Simulation summary

DFT-PBEsol predicts that AgZn (P4/mmm) has a volume per atom of 15.1 Å³ per atom. In the lab, AgZn (Pm-3m) shows a volume of 15.72 Å³/atom (diffraction). DFT-PBEsol gives MgCdSeTe (Pmm2) a formation energy from the elements of -0.72 eV atom⁻¹. DFT-PBE predicts that Mn₅Pt₂Pd₃ (P2/m) (+2.4% (010) biaxial strain) has a first-shell Pt bond distance (max.) of 3.064 angstrom and a strain along the (010) plane normal of -2.042 %. DFT (LDA) gives CdSnO₂ (P4/nmm) a volume per atom of 15.5 Å³ per atom. GW (G₀W₀@LDA) predicts that ordered Mg₀.₅Hg₀.₅Br₂ (P4̄m2) (constrained to the MgHgCl₄ lattice) has a theoretical direct gap Eg,dir of 3.109 eV. rigid-ion Morse (force field) gives lithium chromium titanate (Imma) a lowest ω_opt(Γ) (< 0 if imaginary) of 128.7 cm-1. rev-vdW-DF2 predicts that TiSn₂S₅Se (P3m1) (ε = +2.25% along [0001], all other strain components zero) has a strain energy of 0.700 meV atom⁻¹ and an axial stress under uniaxial loading (tensile positive) of 0.589 GPa. GLLB-SC predicts that magnesium titanate (R3̄) (constrained to the MgSnO₃ lattice) (remark: doubtful) has a mh* (harmonic average over directions) of 2.418 m₀. DFT-r2SCAN predicts that ordered Zr₀.₅Ti₀.₅N (P4/mmm) (+1.5% (100) biaxial strain) has a volume per atom of 11.1 Å³ per atom. WC gives CrWCN (R3m) a magnetic moment of 0.25 μB per atom. DFT-PBEsol predicts that SC16 gallium arsenide (under 4 GPa) has a volume per atom of 19.7 Å³ per atom. As measured, GaAs (F-43m) at ambient pressure has a volume of 22.59 Å³/atom (diffraction). HSE06@PBE predicts that MgSnO2 (P4mm) (on the lattice of CdSnO2) has a theoretical direct gap Eg,dir of 2.483 eV. GW (G₀W₀@LDA) predicts that BN (F-43m) (+3% uniaxial strain along [111], other dimensions held) has a theoretical direct gap Eg,dir of 10.06 eV. In the lab, BN (hexagonal (layered), P63/mmc) shows a smallest direct gap of 6.42 eV (film, 300 K, photocurrent excitation spectroscopy). rSCAN predicts that TiSi₂O₆ (C222) (remark: doubtful) has an average electron effective mass of 3.66 m₀. DFT-r2SCAN predicts that lanthanum hexaboride (Pm3̄m) has an isotropic Poisson ratio (VRH) of 0.188, a longitudinal sound velocity vl (polycrystalline) of 8.860 km/s, a polycrystalline shear wave velocity of 5.495 km/s and a Debye temperature derived from elastic moduli of 830.9 K. When it is measured, the Poisson's ratio is 0.2 and the Debye temperature is 710 K (diffraction, x-ray). SevenNet-0 (machine-learned potential) predicts that Ru₂Co₃Ni₃ (P4mm) has a Hill shear modulus of 61.99 GPa, an E_VRH of 170.5 GPa, a C11 of 273.7 GPa, a C12 of 203.6 GPa, a C13 of 201.1 GPa and a C33 of 288.9 GPa.